manganese hafnium oxide (MnHfO3) (R-3, No. 148) by HSE06 (remark: doubtful) -> orientationally averaged effective hole mass (harmonic average) 3.404 m_e
zinc cobalt germanide (ZnCo3Ge2) (P6/mmm, No. 191) by PBEsol -> DOS within ~0.2 eV of EF 0.864 states/eV per atom, spin polarization P close to the Fermi level -51.09 %, shear modulus (VRH average) 81.15 GPa, E_VRH 209.7 GPa, C11 261.8 GPa, C12 129.2 GPa
Pb2SnSe2Te (P3m1, No. 156) by BEEF-vdW -> formation energy from the elements -0.5 eV atom⁻¹
Cu4BP (P4/mmm, No. 123) by r2SCAN -> DOS within ~0.2 eV of EF 0.392 states/eV per atom, orientationally averaged unscreened plasma frequency 7.690 eV, ħω_p,ab 7.846 eV, unscreened plasma frequency along c 7.367 eV, (ρλ)_avg over directions 7.001 10⁻¹⁶ Ω m², basal-plane resistivity scaling figure of merit (ρ0λ) 6.611 10⁻¹⁶ Ω m²
copper cobalt sulfide (CuCoS2) (P2_1/m, No. 11) by PET-OMat-S (machine-learned potential) -> formation energy from the elements -0.3 eV atom⁻¹
hafnium zirconium selenide (HfZr4Se10) (P-3m1, No. 164) by PBEsol (remark: doubtful: it includes the strain energy of another functional's geometry) -> formation energy from the elements -1.3 eV atom⁻¹
Mg8SeSTe6 (Pm) by SCAN+rVV10 -> formation energy referenced to the Pmn21 phases of Mg4STe3 and Mg4SeTe3 0.711 meV/atom
Nb-Ni compound Nb5Ni (Cmmm, No. 65), at a pressure of 15 GPa by r2SCAN+rVV10 -> atomic volume 15 Å^3/atom [observed: Nb5Ni (Fd-3m) at ambient pressure: volume 16.44 Å³/atom (diffraction)]
iridium sulfide (Ir3S8) (R-3, No. 148) by PBEsol -> atomic volume 16 Å^3/atom
indium aluminum antimonide (In5Al3Sb8) (Cm, No. 8) by PBEsol (remark: doubtful: the gap is so narrow that the bands may be inverted) -> electron band mass 0.02 m_e
barium lead vanadium oxide (Ba2PbV6O18) (C222, No. 21) by WC (remark: doubtful: it includes the strain energy of another functional's geometry) -> formation energy referenced to the C222 phases of BaV2O6 and PbV2O6 4.349 meV/atom
RbKZnSn (P21/m), +1.2% biaxial strain in the (001) plane by DD-r2SCANH -> theoretical band-gap energy 0.9 eV